First-principles data

## WMoGeSi3 [Pm]
DFT-PBEsol results
electronic density of states near the Fermi level (within about 0.4 eV): 0.154 states/eV per atom

## rock-salt GeSe [No. 225]
DFT-PBE results
incompressibility: 58 GPa
experimental value: GeSe (Pnma): bulk modulus = 37.9 GPa

## high-temperature cubic SnNi3
DFT-PBEsol results
remark: without LO-TO splitting
highest-frequency Γ mode without LO–TO splitting: 240 cm-1

## NiCo3Fe4 [No. 25]
DFT-PBEsol results
magnetization M: 1.89 Bohr magnetons per atom